First-principles data

Crystal & Symmetry & Case & Method & Remark & Result & experiment \\
\hline
Mg2SnGeO6 & R3 & - & GGA-PBEsol & - & volume 10.4 Å³/atom & - \\
lead titanium ruthenium oxide (Pb2TiRuO6) & Pmm2 & under biaxial strain of -0.8% in the (001) plane & GGA-PBE & doubtful: the k-mesh, or the interpolation on it, may be too coarse & density of states within about 0.2 eV of the Fermi level 0.363 states/eV per atom; spin polarisation near the Fermi level 18.87 % & - \\
indium aluminum oxide (InAlO3) & R3m & - & vdW-DF2 & - & lowest optical phonon at the zone centre (negative if imaginary) 170.9 cm⁻¹ & - \\
ordered Ge0.25Sn0.75O & Cm & under 2 GPa & GGA-PBEsol & - & calculated band gap 1.09 eV & - \\
ordered Hf0.75Ti0.25O2 & P4/mmm & - & GGA-PBE & doubtful & hole mass (harmonic mean over directions) 0.654 m_e & - \\
C15 CaAl2 & Fd-3m & at 1.5 GPa & vdW-DF-cx & - & volume 20.6 Å³/atom & CaAl2 (Fd-3m) at ambient pressure: volume 21.49 Å³/atom (diffraction) \\
cesium palladium fluoride (Cs2PdF6) & Fm-3m & +2% [111] uniaxial strain & WC & - & mean electron effective mass 4.00 m_e & - \\
potassium lanthanum titanium oxide (KLaTi2O6) & Pmm2 & - & GGA-PBE & - & lattice constant a 3.926 Å; lattice constant b 7.856 Å; lattice constant c 4.002 Å; density 4.974 g/cm³; mean distance to the nearest neighbour 2.066 Å & - \\
Fe-Ni compound Fe5Ni & Cmmm & +1.5% (001) biaxial strain, out-of-plane dimension fixed & GGA-PBE & - & net magnetic moment 2.31 μB/atom & - \\
rock-salt manganese(II) sulfide & Fm-3m & same cell size and shape as CdS & GGA-PBEsol & - & density of states within about 0.2 eV of the Fermi level 0.306 states/eV per atom; mean Fermi velocity 3.535 10⁵ m/s; spin polarisation near the Fermi level 24.00 %; largest spin moment on one atom 4.396 μB & unstrained MnS (α, Fm-3m): ordered moment 5 μB (for Mn, 4.2 K) \\
Ni-Fe compound NiFe & P4/mmm & - & EAM (force field) & - & volume 11.3 Å³/atom & - \\
Ag2HgGeS4 & I-4 & - & PET-MAD-S 1.6 (machine-learned potential) & - & lowest optical phonon at the zone centre (negative if imaginary) 22.39 cm⁻¹ & - \\